Simulation summary

According to HSE, Sr2PbO4 [Pbam] has a theoretical direct gap E_g^dir of 2.83 eV. Experimentally, it has an optical gap of 1.75 eV (roughly, at room temperature, by diffuse reflectance, on a powder).